First-principles data

At the DFT (r2SCAN) level, the (151) facet of Er-Pd-Ga compound Er2Pd3Ga5 [Cmc21, no. 36] shows a surface energy per unit area of 1.37 J/m^2.
At the derived from AMSET without the carriers' screening of phonons (r2SCAN's bands fitted to HSE06's, with spin-orbit coupling), and from the phonons' Boltzmann equation (r2SCAN) level, Na2AuSb (sodium gold antimonide) [Cmcm, no. 63] shows a maximum n-type thermoelectric figure of merit at 600 K (κL scaled from 300 K) of 1.20.
At the hybrid DFT (HSE06) level, 3R-CuRhO2 shows a computed E_gap of 2.25 eV. In experiments on it, the optical gap is 1.9 eV (roughly, at an unstated temperature, by diffuse reflectance, on a powder).
According to r2SCAN+U, CaMoO3 (calcium molybdenum oxide) [Pnma, no. 62] has a computed Kane energy EP of the lowest direct interband transition of 0.00 eV, a computed blueshift of the optical absorption onset from the electronic band gap of 0.22 eV, a 589 nm birefringence of 0.358 and an index of refraction n for 589 nm light of 1.51.
According to DFT (r2SCAN), Mg2Co3Si [R-3m] (remark: the magnetic order is undecided) has a magnetic moment per atom of 0.00 μB per atom.
At the DFT (r2SCAN) level, Sr2P6O17 [P21, no. 4] shows a calculated density of 3.16 g/cc, a signed distance to the hull of all other phases (positive above) of -10 meV per atom and a cohesive energy of 5.46 eV/atom.
At the r2SCAN's bands fitted to HSE06's (with spin-orbit coupling) level, SiTe (silicon monotelluride) [Cmc21, no. 36] shows a HSE06+SOC band gap of the bands used of 0.91 eV.
According to r2SCAN's bands fitted to HSE06's (with spin-orbit coupling), HgCd4Te5 [R3m] has a HSE06+SOC band gap of the bands used of 0.85 eV.